When B2 RhTi [#221] is calculated with PET-OMAD-S (machine-learned potential), the ΔE (vs. P6̄m2 phase) is -231.3 meV atom⁻¹.
We ran PET-MAD-S 1.6 (machine-learned potential) on Cd₃Hg₂S₄Se [#160] and found that its C44 is 11.95 GPa.
When CdHgSTe [#160] is calculated with PBEsol, the lattice constant a is 4.358 Å, the length of lattice vector c is 21.46 Å, the ρ is 6.669 g/cm³, the mean NN distance is 2.613 Å, the shortest Te–X distance (X in the first shell) is 2.763 Å and the longest Te–neighbour distance in the first coordination sphere is 2.811 Å.
We ran SevenNet-0 (machine-learned potential) on Au₂In₂O₃S₃ [#5] (-2% biaxial strain parallel to (100)) and found that its average volume per atom is 19.0 A^3/atom.
When GeSiO₄ [#14] (+1% [100] uniaxial strain, lateral dimensions fixed) is calculated with PET-OMAD-S (machine-learned potential), the total energy per atom referenced to zero strain is 1.164 meV atom⁻¹ and the longitudinal stress in uniaxial tension (+) or compression (−) is 4.296 GPa.
When Co₄GeSi [#166] is calculated with PBEsol, the formation energy per atom is -0.08 eV atom⁻¹.
We ran PBEsol on GaB₃As₂Sb₂ [#156] (8 GPa) and found that its relative volume change is -6.823 %.
When MoV₂TaCN₃ [#156] is calculated with r2SCAN, the average volume per atom is 9.6 A^3/atom.
We ran PBEsol on TiZrSr₂O₆ [#99] and found that its ρ is 5.231 g/cm³, its mean NN distance is 2.100 Å, its lattice constant a is 4.000 Å, its length of lattice vector c is 8.140 Å and its minimum pair distance r_min around Ti sites is 1.818 Å.
We ran r2SCAN on Ni₃Si [#221] and found that its average volume per atom is 10.4 A^3/atom.
We ran rev-vdW-DF2 on 1T-TaSe2 [P-3m1] and found that its lowest zone-centre optic mode frequency (negative when imaginary) is 149.9 cm⁻¹.
We ran PBE on AgReO4 [I41/a] (remark: doubtful) and found that its harmonic average of the effective mass of holes over crystal directions is 3.426 m_0.
We ran r2SCAN on VO₂(R) (remark: doubtful) and found that its average volume per atom is 9.6 A^3/atom. In the lab, it shows a volume of 9.77 Å³/atom (diffraction).
When zinc blende SnGe (4 GPa) is calculated with PET-OMAD-S (machine-learned potential) (remark: without LO-TO splitting), the highest optical phonon frequency at Γ is 247 cm⁻¹.
We ran SCAN on Ni₃PtFe₈ [#164] ([0001] axis strained uniaxially by +1.5%) and found that its DOS within ~0.4 eV of EF is 0.835 states/eV per atom, its spin polarization near the Fermi level is -67.80 % and its highest spin magnetic moment among all atomic sites is 2.870 Bohr magnetons.
We ran HSEsol on PbTiSr₂O₆ [#38] (12 GPa) and found that its calculated Eg (direct) is 3.383 eV.
We ran RPBE on InSb [#123] and found that its average volume per atom is 28.9 A^3/atom. Experimentally, InSb (F-43m) has a volume of 33.85 Å³/atom (diffraction).
When Ruddlesden-Popper TiSr₂O₄ (4 GPa) is calculated with PBE, the compression modulus is 144 GPa.
When Hg₃Mg₂SeTe₄ [#160] is calculated with vdW-DF-cx, the average volume per atom is 32.7 A^3/atom.
We ran PBE on WNbO₄ [#31] and found that its average volume per atom is 11.6 A^3/atom.
When NbTa [#221] (4 GPa) is calculated with LAK, the average volume per atom is 18.7 A^3/atom.
We ran PBE on NaMnAs [P4/nmm] and found that its highest spin magnetic moment among all atomic sites is 3.282 Bohr magnetons. Measurements on it find an ordered moment of 4 μB (tetragonal Cu2Sb-type, powder, for Mn, neutron diffraction).
We ran PBEsol on GaYN₂ [#156] (remark: without LO-TO splitting) and found that its highest optical phonon frequency at Γ is 630 cm⁻¹.
We ran PBEsol on ReNaO₄ [#141] and found that its ρ is 4.537 g/cm³, its lattice constant a is 6.181 Å, its length of lattice vector c is 10.47 Å and its average of the 4 shortest interatomic distances from the Na site is 2.316 Å. As measured, ReNaO4 (I41/a) has a density of 5.39 g/cm³ (298 K).